DFT results

When B6NP5 (space group #25) ((001) plane strained biaxially by -1.5%) is calculated with DFT-r2SCAN, the cell volume per atom is 10.4 Å³/atom.
When Sc4AsS4 (space group #12) (uniaxial strain ∥ [100]: +1.5%) is calculated with MACE-MPA-0 (machine-learned potential), the cell volume per atom is 20.8 Å³/atom.
When brownmillerite Sr2In2O5 is calculated with DFT-PBEsol, the cell volume per atom is 15.5 Å³/atom. In experiments on it, the volume is 15.46 Å³/atom (diffraction).
We ran DFT-r2SCAN on La2Pd3Au4 (space group Fmmm) (-3% biaxial strain in the (100) plane) and found that its cell volume per atom is 19.4 Å³/atom.
We ran MACE-MPA-0 (machine-learned potential) on MoWIr6Ge8 (space group #146) and found that its cell volume per atom is 15.1 Å³/atom.
When ScMnGe (space group #62) is calculated with DFT-PBEsol, the cell volume per atom is 15.9 Å³/atom.
When In2SnS (space group #1) is calculated with DFT-r2SCAN, the cell volume per atom is 31.4 Å³/atom.
We ran DFT-r2SCAN on NbCo6Ti5 (space group #65) (remark: doubtful) and found that its cell volume per atom is 13.5 Å³/atom.
When HfRhIn5 (space group #123) is calculated with PET-OMat-S (machine-learned potential), the cell volume per atom is 22.2 Å³/atom.
We ran DFT-r2SCAN on Cd5S2Se3 (space group #139) (uniaxial strain ∥ [001]: -2.4%) and found that its cell volume per atom is 21.8 Å³/atom.
We ran DFT-PBEsol on Hf2GeSiO8 (space group #115) ((001) plane strained biaxially by +0.5%) and found that its cell volume per atom is 11.8 Å³/atom.
When AgRa2ReO6 (space group Fm-3m) is calculated with DFT-HSE06, the cell volume per atom is 15.7 Å³/atom.
When C2N2Te (space group #64) (under 3 GPa pressure) is calculated with MACE-MPA-0+D3(BJ) (machine-learned potential), the cell volume per atom is 19.0 Å³/atom.
When InGa6N4As3 (space group R3m) (+0.5% biaxial strain in the (0001) plane) is calculated with DFT-HSE06, the cell volume per atom is 16.6 Å³/atom.
When WMoIr2Co4 (space group #38) ((001) plane strained biaxially by -0.5%) is calculated with DFT-PBEsol, the cell volume per atom is 12.3 Å³/atom.
When Ti7Ni6 (space group #166) is calculated with SevenNet-l3i5 (machine-learned potential), the cell volume per atom is 13.6 Å³/atom.